Computed values

Mg4LaGa3 (P4/mmm, No. 123); PET-OMat-S (machine-learned potential); atomic volume 22.9 Å^3/atom
MnFe3Co2Ni2 (Amm2, No. 38), at 15 GPa; CHGNet 0.3.0 (machine-learned potential); atomic volume 9.9 Å^3/atom
PbLaAlS4 (P21/m, No. 11); r2SCAN; atomic volume 24.5 Å^3/atom
Ti3Au2In (P4/mmm), at 4 GPa; HSE06 (remark: doubtful); atomic volume 17.2 Å^3/atom
CoMn (Pnma); HSE06; atomic volume 9.9 Å^3/atom
BaLuAuS2Te (Cmcm); r2SCAN; atomic volume 27.7 Å^3/atom
hexagonal zinc telluride (P63mc, No. 186), -1.6% biaxial strain in the (10-10) plane; r2SCAN; atomic volume 28.0 Å^3/atom; vs expt.: unstrained ZnTe (P63mc): volume = 27.59 Å³/atom (diffraction)
Pd2AuTl (P42/mmc, No. 131), at 6 GPa; MACE-MPA-0 (machine-learned potential); atomic volume 17.1 Å^3/atom
ordered CsTe0.75Se0.25 (Pm, No. 6); r2SCAN; atomic volume 44.6 Å^3/atom
TiPt2Al5 (I4/mmm, No. 139); r2SCAN+rVV10; atomic volume 15.0 Å^3/atom
TiVIr6 (P-6m2, No. 187), at 10 GPa; PBEsol; atomic volume 13.5 Å^3/atom
C20H8S2 (P21/c, No. 14); rVV10; atomic volume 10.5 Å^3/atom; vs expt.: volume = 10.75 Å³/atom (173 K, diffraction)